Simulation summary

Compound & Symmetry & Case & Theory & Remark & Highest Γ-point phonon frequency [cm^-1] & observed \\
\hline
ordered Cd₀.₇₅Zn₀.₂₅Te & #38 & [100] axis strained uniaxially by +1.5% & DFT-PBEsol & without LO-TO splitting & 166 & - \\
MgTi₂Zr & #99 & - & PET-MAD-S 1.6 (machine-learned potential) & without LO-TO splitting & 233 & - \\
CuO & P42/mmc & -1.6% uniaxial strain along [100] & WC & without LO-TO splitting & 546 & unstrained CuO (monoclinic tenorite, C2/c): highest zone-centre phonon = 633.5 cm⁻¹ (powder, in situ Raman) \\
Li₄AuI₂Cl & #10 & - & MACE-MPA-0+D3(BJ) (machine-learned potential) & without LO-TO splitting & 373 & - \\